First-principles data

| Compound | Space group | Case | measured | Theory | Remark | Result |
|---|---|---|---|---|---|---|
| ZnSiN2 | #160 | - | - | PBE+D3(BJ) | without LO-TO splitting | highest-frequency Γ mode without LO–TO splitting 1006 1/cm |
| YHo3N4 | Pm-3m | - | - | DFT (PBEsol) | - | maximum local spin moment 3.856 μB |
| Mg4Ag3Au | #229 | -2.25% biaxial strain in the (001) plane | - | rSCAN | - | density of states N(E) averaged over approximately EF ± 0.2 eV 0.268 states/eV per atom; half-trace of the in-plane stress tensor (compression negative) -1.586 GPa |
| In2Al3NP4 | Cm | +2% biaxial strain in the (010) plane | - | DFT (PBEsol) | doubtful: the gap is so narrow that the bands may be inverted | electron band mass 0.12 m_e |
| cubic LaAlO3 | #221 | - | La2Al2O6 (R-3c): formation enthalpy = -3588 kJ/mol, or -3.7185 eV/atom (298 K) | DFT (PBE) | - | enthalpy of formation -3.27 eV per atom |
| BaSrF2Cl2 | Imma | +1% uniaxial strain along [010] | - | PET-MAD-S 1.6 (machine-learned potential) | - | volume 21.8 Å3/atom |
| Co3NiSi8 | Pm-3m | -1% uniaxial strain along [110] | - | DFT-LDA | - | density of states N(E) averaged over approximately EF ± 0.4 eV 0.295 states/eV per atom |
| CsCl-type LiAg | - | - | - | DFT (PBEsol) | - | melting point 628.8 K; Voigt-Reuss-Hill Poisson ratio ν_VRH 0.364 |
| SnAl7 | #123 | - | - | DFT (PBEsol) | - | enthalpy of formation 0.07 eV per atom |
| ordered Sn0.125Ge0.875 | #156 | - | - | DFT (PBEsol) | - | volume 24.2 Å3/atom |
| CrOCl | - | free-standing 2D crystal, +0.8% biaxial strain in its plane | - | revPBE | - | ionization potential (IP) 5.67 eV |
| HfTiMo2 | P2/m | at 3 GPa | - | BLYP | - | density of states N(E) averaged over approximately EF ± 0.2 eV 1.101 states/eV per atom |
| YInAlN3 | #4 | +3.6% shear strain between [100] and [010] | - | PBE0 | - | calculated band gap Eg 3.88 eV |
| Ba3Ca | Pm-3m | - | - | DFT-LDA | doubtful | density of states N(E) averaged over approximately EF ± 0.2 eV 1.867 states/eV per atom; mean Fermi speed 1.889 10⁵ m/s |
| Au3Cu5Sb8 | P-3m1 | - | - | vdW-DF-cx | - | calculated band gap Eg 0.00 eV |
| Li4Au2GaPb | R3m | -2% biaxial strain in the (10-10) plane | - | DFT (PBE) | - | strain along the (10-10) plane normal 2.127 % |
| ordered Ga0.5Al0.5P | #156 | at 10 GPa | - | DFT-LDA | - | cell parameter a 3.694 Å; c-axis lattice parameter 6.103 Å; density 3.652 g cm⁻³; avg. NN distance rNN 2.269 Å; smallest first-neighbour distance of aluminum 2.269 Å; longest Al–neighbour distance in the first coordination sphere 2.285 Å |
| Mg2TiO4 | #164 | - | - | rigid-ion Morse (force field) | - | volume 11.8 Å3/atom |
| GeCSi4N8 | #160 | - | - | GFN1-xTB (tight binding) | - | density of states N(E) averaged over approximately EF ± 0.4 eV 0.212 states/eV per atom |
| MoPtS4 | #187 | - | - | DFT (PBE) | doubtful: it includes the strain energy of another functional's geometry | enthalpy of formation -0.34 eV per atom |
| ilmenite-type LiTaO3 | - | - | LiTaO3 (R3c): volume = 10.56 Å³/atom (diffraction) | DFT (PBE) | - | volume 11.6 Å3/atom |
| MgCu2 | #139 | - | MgCu2 (Fd-3m): volume = 14.42 Å³/atom (diffraction) | PET-OMat-S (machine-learned potential) | - | volume 14.1 Å3/atom |
| Cu2NiF5 | #15 | - | - | PBE+U | - | volume 12.1 Å3/atom |
| Fe4Co2PtNi | #38 | -1.2% uniaxial strain along [100] | - | DFT (PBEsol) | - | density of states N(E) averaged over approximately EF ± 0.2 eV 0.822 states/eV per atom; degree of spin polarisation around EF -59.07 %; maximum local spin moment 2.704 μB; strain energy 1.039 meV per atom; uniaxial normal stress (compression negative) -2.507 GPa |